Computed values

MoNi [P6̄m2] | WC | V/N 13 A^3/atom
CoSe [P6₃/mmc], at 2 gigapascals | LDA | density of states within about 0.2 eV of the Fermi energy 0.891 states/eV per atom | average Fermi velocity 3.295 10⁵ m/s
Pd₁₂Fe₁₀VC₆ [F4̄3m] | PBE | formation energy from the elements 0.2 eV per atom
ordered HfSnS₂.₅Se₁.₅ [Pm] | r2SCAN+D3(BJ) | formation energy from the elements -1.1 eV per atom
ReTe₂ [P3̄m1] | LDA | V/N 24 A^3/atom
LaYNb2O8 [C2], +1.12% shear strain between [001] and [010] | HSE06@PBE | calculated band gap Eg 5.7 eV
Ta2O5 [Cm], +4.5% shear strain between [010] and [001] | PBEsol | energy relative to the unstrained structure 5.068 meV per atom | τ 2.785 GPa
W₈Ni₃Co [Pm3̄m] | LAK | density of states within about 0.4 eV of the Fermi energy 0.873 states/eV per atom | spin polarization around the Fermi energy -14.50 % | highest spin moment of any atom 1.587 μB
ordered Sn₀.₅Ge₀.₅O₂ [Cmmm] | PBEsol | lowest optical-branch frequency at the BZ center (negative for an imaginary mode) 116.4 cm-1
Ga₂O₃ [R3̄], +2.4% strain applied along the [0001] axis | PBE (remark: doubtful: it includes the strain energy of another functional's geometry) | energy relative to the unstrained structure -5.441 meV per atom
Al₂ScLaO₆ [R32] | PBE | V/N 11 A^3/atom
B2NP [P-6m2], at 3 GPa | vdW-DF | calculated minimum direct energy gap 0.618 eV
VKNa₂F₆ [Fm3̄m] | RPBE | net spin moment 0.2 Bohr magnetons per atom
MgLi [P6̄m2], +1.5% biaxial strain parallel to (101̄0) | PBE (remark: without LO-TO splitting) | highest-frequency Γ mode without LO–TO splitting 296 cm-1
Cd6SSe5 [P3m1] | PBEsol | formation energy from the elements -0.6 eV per atom
Ru2CuAl6 [C2/m] | optB88-vdW | V/N 14 A^3/atom
SiBr₄ [P2₁/c], at 0.5 gigapascals | rev-vdW-DF2 | V/N 31 A^3/atom; vs experiment: SiBr4 (P21/c) at ambient pressure: volume = 33.91 Å³/atom (147 K, diffraction)
BiSbS₂I₂ [Pmn2₁], +1% strain applied along the [100] axis | PBE+D3(BJ) | energy relative to the unstrained structure 0.430 meV per atom | longitudinal stress in uniaxial tension (+) or compression (−) 0.469 GPa
TaYO₄ [P4̄m2] | PBEsol (remark: without LO-TO splitting) | highest-frequency Γ mode without LO–TO splitting 665 cm-1; vs experiment: TaYO4 (M fergusonite (monoclinic)): highest zone-centre phonon = 825 cm⁻¹ (Raman-active modes only, Raman spectroscopy)
Y2Sc5N7 [R-3m], -1.5% biaxial strain in the (0001) plane | r2SCAN | V/N 12 A^3/atom
ordered BaHf₀.₅Zr₀.₅O₃ [Fm3̄m], -3% biaxial strain parallel to (001) | PBE | me* 0.45 mₑ
C₃Si [P4̄m2], -1% biaxial strain parallel to (001) | GW (G₀W₀@PBE) | calculated band gap Eg 1.9 eV
SnCuAg₂ [P2₁/m] | PET-OMAD-S (machine-learned potential) (remark: without LO-TO splitting) | highest-frequency Γ mode without LO–TO splitting 182 cm-1
AgTe [P6₃mc] | LDA | density of states within about 0.2 eV of the Fermi energy 0.757 states/eV per atom | average Fermi velocity 4.909 10⁵ m/s